HSE06 gives Au2HgSiSeTe3 in P1, triclinic (using the Ag2HgSiSeTe3 cell parameters) a theoretical band gap of 0.67 eV.

HSE06 predicts that Sc3FeO6 in Cmc21, orthorhombic (remark: not the ground state) has a theoretical band gap of 3.89 eV.

r2SCAN gives FeAl (iron monoaluminide) in Pm-3m, cubic (+4.5% shear, axes [001] and [110]) a theoretical band gap of 0.00 eV. In experiments on unstrained FeAl (Pm-3m), the band gap is 0 eV (metallic, no gap).

AM05 predicts that Fe2PtNi3 in P4/mmm, tetragonal (biaxial ε∥ = -2.4%, (001) plane) has a density of states within about 0.2 eV of the Fermi level of 0.984 states/eV per atom, a spin polarisation near the Fermi level of -42.22 % and a largest spin moment on one atom of 2.570 μB.

HSE06 gives Ni4Au2CuAgPb8 in C2/m, monoclinic (at 2 gigapascals) a density of states within about 0.4 eV of the Fermi level of 0.422 states/eV per atom.

SevenNet-0 (machine-learned potential) gives WZnSi2 in I-4m2, tetragonal a lowest optical phonon at the zone centre (negative if imaginary) of 43.27 cm⁻¹.

PBEsol gives TaAu3 in Pmmn, orthorhombic a lattice constant a of 4.686 Å, a lattice constant b of 6.030 Å, a lattice constant c of 4.783 Å, a density of 18.96 g/cm³ and a mean distance to the nearest neighbour of 2.778 Å.

r2SCAN predicts that In4GaP4Bi in R3m, rhombohedral (biaxial ε∥ = -1%, (0001) plane) has a strain normal to the (0001) plane of 0.716 %.

HSE06 gives UZr2O6 in C2/m, monoclinic a largest spin moment on one atom of 1.987 μB.

r2SCAN predicts that Sr2RuAlS6 in Fm-3m has a density of 3.954 g/cm³, a mean distance to the nearest neighbour of 2.543 Å, a lattice constant a of 9.408 Å and a mean distance from the S site to its 2 nearest neighbours of 2.352 Å.

PET-OMAD-S+D3(BJ) (machine-learned potential) predicts that SnZnSe2 in P3m1, trigonal has a volume of 25.4 Å³/atom.

HSE06 gives Cs2Li2RhO4 in Immm, orthorhombic a theoretical band gap of 1.76 eV.

r²SCAN+D3(BJ) gives YHCl2 in P63/mmc, hexagonal (+1% strain applied along the [1-100] axis) a mean transverse strain of -0.211 %.

HSE06 gives V6AgAu in Pm-3 a theoretical band gap of 0.00 eV.

PBEsol gives Sc2CuGa3 in P3m1, trigonal a volume of 16.8 Å³/atom.

r²SCAN+D3(BJ) gives FeCl2F6 in R-3, rhombohedral a magnetic moment of 0.22 μB/atom.